Calculated properties

* tetragonal iron hemiboride (I4/mcm, no. 140), neutral B vacancy, in the boron-rich limit, using a cell of 24 atoms: PET-OMat-S (machine-learned potential) formation energy 1.5 eV
* Al3B2P2As3 (R3m, no. 160), substitutional Si on the P site (next to 1 B), 1-in-6 replacement: PBE (remark: doubtful) net spin moment of the cell 0.197 μB, largest spin moment on one atom 0.023 μB
* Li2AgAl3O6 (C2/m, no. 12), neutral antisite Li on the Al sublattice (site 1 of 2), 36 atoms/cell: PBE theoretical gap between filled and empty levels 0.000 eV
* InAlPSb (Pm, no. 6): PBEsol lattice constant a 7.386 Å, lattice constant b 4.236 Å, lattice constant c 7.354 Å, density 4.507 g/cm³, mean distance to the nearest neighbour 2.501 Å, mean distance from Sb to its 4 nearest neighbours 2.690 Å
* Sn2GeSe6 (C2/m, no. 12): PBE+D3(BJ) formation energy -0.3 eV/atom
* NbW2SnS8 (P-6m2), neutral W vacancy, 36-atom cell, from the pure elements: rev-vdW-DF2 formation energy 5.1 eV
* SnPt2S2Se4 (C2, no. 5), two-dimensional structure, 1-layer slab: r²SCAN electron affinity 4.3 eV
* Pt6Ta2Si (P-6, no. 174): PET-OMAD-S (machine-learned potential) volume 15 Å³/atom
* (11-20) ZnInAlO4 surface (R3m, no. 160), film 6.6 angstroms in thickness: r²SCAN surface energy 1.3 J/m2
* AgAlTe2 (P3m1), (11-20) surface, 6.6 Å film: PBE (remark: doubtful: it includes the strain energy of another functional's geometry) surface energy 0.1 J/m2
* (11-20) Li2SnN2 surface (P-3m1, no. 164), film 4.9 angstroms in thickness: r²SCAN surface energy 1.7 J/m2
* TiRh (R-3m), (11-20) surface, 5.9 Å film: AM05 work function 3.4 eV
* Ga3AlInAsSb4 (Cm): PBE volume 30 Å³/atom
* PdPt5GeSi5 (P4mm, no. 99), neutral Si vacancy (site 3 of 5), 48 atoms/cell: r²SCAN density of states within about 0.4 eV of the Fermi level 0.151 states/eV per atom
* Hf3Zr2N5 (C2/m, no. 12), neutral Zr vacancy, pure-element reservoirs, 30-atom supercell: PBEsol (remark: doubtful) formation energy 3.1 eV
* GaAlP2 (R3m), neutral Ga-on-Al antisite, 28-atom cell: PBE mean outward shift of the defect site's first shell of neighbours 0.005 Å, largest shift of a host atom 0.006 Å
* KCl, (110) film, about 11 Å thick: revPBE ionization potential 5.3 eV
* CdSiO3 (cadmium metasilicate) (C2/m, no. 12), (100) facet, film 6.7 angstroms in thickness: PBE electron affinity 4.7 eV
* Al3PSb2 (Cm, no. 8), substitutional Hg on the Al site (next to 2 P and 2 Sb), 1-in-15 replacement: PBEsol (remark: doubtful) substitution energy 1.1 eV
* antifluorite disodium oxide: PBEsol lattice constant a 5.532 Å, density 2.432 g/cm³, mean distance to the nearest neighbour 2.395 Å, shortest distance between two atoms 2.395 Å [lab value: a = 5.55 Å (295 K), density 2.36 g/cm³]
* Si4C3Ge (Amm2, no. 38), neutral Ge self-interstitial, pure-element reservoirs, 48-atom supercell: r2SCAN+rVV10 (remark: doubtful: it includes the strain energy of another functional's geometry) formation energy 4.8 eV
* zinc-blende GaAs (F-43m): PET-OMAD-S+D3(BJ) (machine-learned potential) formation energy -0.3 eV/atom [lab value: formation enthalpy -17 kcal/mol (298 K)]
* BiSb3Se2Te4, sheet: LDA electron affinity 4.8 eV
* Li2Ca (Fd-3m, no. 227), neutral Ca vacancy, in the lithium-rich limit, using a cell of 24 atoms: PET-OMAD-S (machine-learned potential) formation energy 0.9 eV
* In4GaSb5 (Imm2), (100) surface, 6.8 Å film: PW91 (remark: doubtful: it includes the strain energy of another functional's geometry) surface energy 0.4 J/m2
* GeSi2N4 (P21/m, no. 11), neutral Ge vacancy, 28 atoms/cell: AM05 (remark: doubtful: the moment doesn't fit the electron count, so bands are partly filled on this k-mesh) net spin moment of the cell 2.808 μB, largest spin moment on one atom 0.749 μB
* Bi2OS2, substitutional Zn on the Bi site (4-fold site) in a sheet, 1-in-8 replacement: HSE03 (remark: doubtful: the run may have ended in a false, metastable or unconverged electronic or spin state) work function 5.3 eV
* In2SeS (R3m, no. 160): LDA electron effective mass 0.07 m_e
* (100) GeSiO4 surface (Cmmm, no. 65), film 9.2 angstroms in thickness: WC theoretical smallest direct gap 2.165 eV
* Ba2H6CoO6 (P21/c, no. 14), neutral H vacancy (site 3 of 3), 30 atoms/cell: HSE06 theoretical gap between filled and empty levels 3.175 eV, net spin moment of the cell 5 μB, largest spin moment on one atom 2.837 μB
* Ge3C (P3m1, no. 156), neutral Ge self-interstitial, 32 atoms/cell: LDA density of states within about 0.4 eV of the Fermi level 0.200 states/eV per atom
* (010) In2Ga2AlP5 surface (Imm2, no. 44), film 7.9 angstroms in thickness: optB88-vdW (remark: doubtful: it includes the strain energy of another functional's geometry) surface energy 0.9 J/m2